Computed values

Q: What does r2SCAN give for NiAl$_{2}$S$_{4}$ (space group C2/m) (remark: not the ground state; doubtful)?
A: The density of states within about 0.2 eV of the Fermi level is 0.444 states/eV per atom.

Q: What does PET-OMat-S+D3(BJ) (machine-learned potential) give for Sb$_{2}$O$_{3}$ (space group P2$_{1}$/m) (at 2 GPa)?
A: The volume is 16.1 Å³ per atom.
When Sb2O3 (Fd-3m) at ambient pressure is measured, the volume is 17.17 Å³/atom (diffraction).

Q: What does HSE06 give for Fe$_{3}$Al (space group Fm-3m) (+2% biaxial strain in the (111) plane)?
A: The calculated band gap is 0.00 eV.
Measurements on unstrained Fe3Al (Fm-3m) find a band gap of 0 eV (metallic, no gap).

Task: estimate the PBEsol result for W$_{8}$Re (space group I4/mmm) (remark: without LO-TO splitting).
Answer: highest zone-center phonon 199 cm⁻¹

Task: estimate the PBEsol result for AgRa2ReO6 (space group Fm-3m) (remark: doubtful).
Answer: hole mass (harmonic mean over directions) 0.644 m_e

Q: What does r2SCAN give for Mg$_{4}$Hg$_{2}$SeTe$_{5}$ (space group Cm)?
A: The electron effective mass is 0.13 electron masses.

Task: estimate the PBEsol result for Sr2AuCuP2 (space group P-6m2).
Answer: density of states within about 0.2 eV of the Fermi level 0.188 states/eV per atom, shear modulus (Hill average) 42.95 GPa, Young's modulus (Hill average) 107.8 GPa, elastic constant C11 158.8 GPa, elastic constant C12 56.75 GPa and elastic constant C13 40.95 GPa

Q: What does r2SCAN give for PdPbF$_{6}$ (space group R-3m) (remark: doubtful)?
A: The hole mass (harmonic mean over directions) is 2.369 m_e.